Within r2SCAN, Sn2CdNi5Li2 (R3m, no. 160) is found to have a formation energy of -0.12 eV per atom.

Within LDA, lead manganite (PbMnO3) (R-3m, no. 166) (compare: structure) is found to have a volume in LDA of 12.58 Å³ per atom, a formation energy in LDA of -1.674 eV per atom and a largest moment on an atom in LDA of 2.27 μB.

Mo3S4 (Pbam) was studied in r2SCAN, where its magnetic moment equals 0.00 μB per atom.

OsOF3 (P42/mnm) was studied in r2SCAN+rVV10, where its density equals 6.99 g/cm³, its energy above competing phases equals 69 meV/atom and its cohesive energy equals 4.53 eV/atom.

U3K2O9 (P4mm, no. 99) was studied in r2SCAN+U, where its formation energy equals -3.17 eV per atom.

Within r2SCAN+U, double perovskite strontium iron tungstate is found to have a spin polarisation of a current along its best direction of 0.0 %, a largest altermagnetic splitting of 0.00 eV, a mean altermagnetic splitting of 0.000 eV and a lead of the best altermagnetic order over the best other of -5.6 meV per magnetic atom.

half-Heusler NiTiSi was studied in r2SCAN, where its theoretical band gap equals 0.89 eV.

RbKFe2S4 (C2) was studied in r2SCAN, where its magnetic moment equals 0.00 μB per atom.

Within r2SCAN+rVV10, PbNaBrF2 (Cmcm, no. 63) is found to have a formation energy of -2.30 eV per atom.

La3SbTe3 (R3c) was studied in HSE06, where its theoretical least direct gap equals 1.00 eV.

KBiO2 (Pm) was studied in rev-vdW-DF2, where its density equals 6.11 g/cm³.

Within r2SCAN+rVV10, WSn3O6 (C2/c, no. 15) is found to have a density of 6.50 g/cm³, an energy above competing phases of 35 meV/atom and a cohesive energy of 5.39 eV/atom.

Within r2SCAN+rVV10, AgCaP (P-62m, no. 189) is found to have a density of 5.05 g/cm³, an energy above competing phases of -23 meV/atom and a cohesive energy of 3.86 eV/atom.

Fe2USi2 (I4/mmm, no. 139) (non-spin-polarized) was studied in r2SCAN, where its density equals 9.52 g/cm³, its cohesive energy equals 5.17 eV/atom and its states at Fermi level equals 0.415 per eV per atom.

Within r2SCAN, lithium hafnate (Li2HfO3) (C2/c, no. 15) is found to have a shear modulus of 69 GPa and a Young's modulus of 173 GPa.

Within r2SCAN, MoW2N2 (R-3m, no. 166) is found to have a bulk modulus of 369 GPa.

Within r2SCAN, GdNiIr4 (Pmmm) is found to have a magnetic moment of 1.14 μB per atom.

Within r2SCAN+rVV10, VIBr2 (Cmcm, no. 63) is found to have a largest atomic moment of 1.84 μB.

CoAlB2O6 (R-3, no. 148) was studied in r2SCAN+U, where its shear modulus equals 156 GPa and its Young's modulus equals 383 GPa.

Experimentally, SrRh2 (Fd-3m) has a density of 8.605 g/cm³ (Cu2Mg type (C15)). Within PBE, SrRh2 (Fd-3m) is found to have a density of 8.37 g/cm³, an energy above competing phases of -153 meV/atom, a cohesive energy of 4.59 eV/atom and a states at Fermi level of 1.44 per eV per atom.

VTa4C5 (I4/mmm, no. 139) was studied in r2SCAN, where its volume equals 10.8 Å³ per atom.

KPtIn2 (Cmcm) was studied in r2SCAN, where its volume equals 26.5 Å³ per atom.

Within r2SCAN, AlCoCa2O5 (C2, no. 5) (remark: the magnetic order is undecided) is found to have a largest atomic moment of 2.80 μB, a magnetisation of 0.22 T and a lead of parallel spins over the best other order of 0.0 meV per magnetic atom.

rubidium tin bromide (RbSnBr3) (Cmcm, no. 63) was studied in HSE06, where its theoretical band gap equals 2.64 eV.

ZnMnBaP2 (P4/nmm, no. 129) was studied in r2SCAN, where its largest atomic moment equals 3.70 μB and its magnetisation equals 0.00 T.

Within r2SCAN+U, TcCoSr2O6 (P-1, no. 2) is found to have a volume of 12.2 Å³ per atom.

W4TiC5 (R3m, no. 160) was studied in r2SCAN, where its volume equals 10.2 Å³ per atom.

RuSc2Te2 (I-42d, no. 122) was studied in r2SCAN, where its density equals 6.35 g/cm³, its energy above competing phases equals 140 meV/atom, its cohesive energy equals 4.77 eV/atom and its states at Fermi level equals 0.09 per eV per atom.

Within r2SCAN+rVV10, AgI2 (R-3m, no. 166) is found to have a magnetic moment of 0.00 μB per atom.

Measurements on AlFe0.5Ni0.5 (alloy, Pm-3m) find a formation enthalpy of -89 kJ/mol (high-temperature direct synthesis calorimetry). Al2NiFe (Pmmm, no. 47) was studied in r2SCAN, where its formation energy equals -0.44 eV per atom.

ZrPtSe2S2 (R-3m, no. 166) was studied in r2SCAN+D4, where its formation energy equals -1.12 eV per atom.

SrRb2Ge4 (R3m, no. 160) was studied in HSE06, where its theoretical least direct gap equals 1.66 eV, its density equals 4.04 g/cm³ and its energy above competing phases equals 56 meV/atom.